{"compound": "sodium antimonide (NaSb)", "space_group": "P63/mmc", "system": "starting model isostructural with NiAs", "method": "GGA-PBEsol", "volume [Å³/atom]": 27.8, "lab value": "NaSb (P21/c): volume = 29.80 Å³/atom (diffraction)"}
{"compound": "Os", "space_group": "P63/mmc", "system": "biaxial ε_∥ = +2.25%, (0001) plane", "method": "r²SCAN", "volume [Å³/atom]": 14.5, "lab value": "unstrained Os (P63/mmc): volume = 13.98 Å³/atom (diffraction)"}
{"compound": "NiCuAl2 intermetallic", "space_group": "P4/mmm", "system": "biaxial ε_∥ = +2.4%, (001) plane", "method": "MACE-MPA-0 (machine-learned potential)", "volume [Å³/atom]": 12.6}
{"compound": "CuLiHBr", "space_group": "R3m", "method": "GGA-PBE", "volume [Å³/atom]": 17.2}
{"compound": "potassium lanthanum hafnium oxide (KLaHf2O6)", "space_group": "P4/mmm", "system": "at 3 GPa", "method": "r²SCAN+D3(BJ)-ATM", "volume [Å³/atom]": 13.5}
{"compound": "cadmium zinc sulfide (CdZn5S6)", "space_group": "P3m1", "system": "biaxial ε_∥ = -1.5%, (0001) plane", "method": "MACE-MPA-0 (machine-learned potential)", "volume [Å³/atom]": 20.7}
{"compound": "Pd2Pt2GeSi3", "space_group": "Pm", "system": "at 5 GPa", "method": "GGA-PBEsol", "volume [Å³/atom]": 14.7}
{"compound": "Ge2GaSb3Se8", "space_group": "C222", "method": "GGA-PBEsol", "volume [Å³/atom]": 24.3}
{"compound": "YReOs2Si2", "space_group": "Cmmm", "system": "at 1.5 GPa", "method": "PET-OMAD-S (machine-learned potential)", "volume [Å³/atom]": 15.9}
{"compound": "Ru3Co2Al5 intermetallic", "space_group": "P2/m", "system": "uniaxial strain ∥ [100]: +1.5%", "method": "GGA-PBE", "volume [Å³/atom]": 12.9}
{"compound": "SnSi3O8", "space_group": "P2/m", "method": "GGA-PBE", "volume [Å³/atom]": 9.1}
{"compound": "zirconium titanium palladium silicide (Zr2TiPdSi4)", "space_group": "Pm", "system": "biaxial ε_∥ = +2.4%, (010) plane", "method": "PET-OMAD-S (machine-learned potential)", "volume [Å³/atom]": 16.5}
{"compound": "Ni2CoTeO6", "space_group": "R3", "system": "biaxial ε_∥ = +3%, (0001) plane", "method": "GGA-PBE", "volume [Å³/atom]": 11.1}
{"compound": "Mn3FeNi12 intermetallic", "space_group": "P4/mmm", "system": "biaxial ε_∥ = +4.5%, (001) plane", "method": "SevenNet-l3i5 (machine-learned potential)", "volume [Å³/atom]": 11.5}
{"compound": "indium gallium aluminum phosphide (In2Ga2AlP5)", "space_group": "R3m", "system": "at 1.5 GPa", "method": "SCAN", "volume [Å³/atom]": 21.9}
{"compound": "ordered Ga0.5Al0.5P", "space_group": "P-4m2", "method": "GGA-PBE", "volume [Å³/atom]": 21.1}
{"compound": "rhombohedral NbKO3", "space_group": "R3m", "system": "uniaxial strain ∥ [11-20]: -2%", "method": "GGA-PBEsol", "volume [Å³/atom]": 12.8, "lab value": "unstrained NbKO3 (P4mm): volume = 12.98 Å³/atom (diffraction)"}
{"compound": "bcc Al", "method": "vdW-DF-cx", "volume [Å³/atom]": 17.0, "lab value": "Al (Fm-3m): volume = 16.60 Å³/atom (diffraction)"}
{"compound": "ordered Mg2Si0.5Ge0.5", "space_group": "P4/mmm", "system": "uniaxial strain ∥ [100]: -1.5%", "method": "r²SCAN+D3(BJ)", "volume [Å³/atom]": 20.7}
{"compound": "Cu6STe5", "space_group": "Pmm2", "system": "biaxial ε_∥ = +1%, (001) plane", "method": "PBE+D3(BJ)", "volume [Å³/atom]": 20.5}
{"compound": "ordered InTe0.5Se0.5", "space_group": "R3m", "method": "PBE+D3(BJ)", "volume [Å³/atom]": 31.9}
{"compound": "cubic CaF2", "system": "biaxial ε_∥ = -1%, (001) plane", "method": "PET-OMat-S+D3(BJ) (machine-learned potential)", "volume [Å³/atom]": 13.5, "lab value": "unstrained CaF2 (Fm-3m): volume = 13.50 Å³/atom (100 K, diffraction)"}
{"compound": "ZrSSe", "space_group": "Cm", "method": "rVV10", "volume [Å³/atom]": 24.6}
{"compound": "Mo3VS7Se", "space_group": "P3m1", "system": "-1.5% biaxial strain in the (0001) plane", "method": "DFT-LDA", "remark": "doubtful", "volume [Å³/atom]": 16.5}
{"compound": "Ba2Cs2Cl3I3", "space_group": "Pmmm", "method": "GGA-PBE", "volume [Å³/atom]": 53.5}
{"compound": "MgGeNP", "space_group": "P3m1", "system": "+2% uniaxial strain along [11-20]", "method": "GGA-PBEsol", "volume [Å³/atom]": 16.9}
{"compound": "NiClI", "space_group": "R3m", "method": "PET-OMat-S+D3(BJ) (machine-learned potential)", "volume [Å³/atom]": 23.2}
{"compound": "CdMgHF3", "space_group": "Cmcm", "method": "SevenNet-0 (machine-learned potential)", "volume [Å³/atom]": 13.6}
{"compound": "CuAu-type In0.5Ga0.5As", "method": "PET-MAD-S 1.6+D3(BJ) (machine-learned potential)", "volume [Å³/atom]": 25.2}
{"compound": "Au2CdInSn intermetallic", "space_group": "P-6m2", "method": "GGA-PBEsol", "volume [Å³/atom]": 22.5}
{"compound": "Mg6S2Se3Te", "space_group": "P3m1", "method": "DFT-LDA", "volume [Å³/atom]": 25.1}
{"compound": "barium niobium lead oxide (Ba2NbPbO6)", "space_group": "P4/mmm", "method": "GGA-PBEsol", "volume [Å³/atom]": 15.2}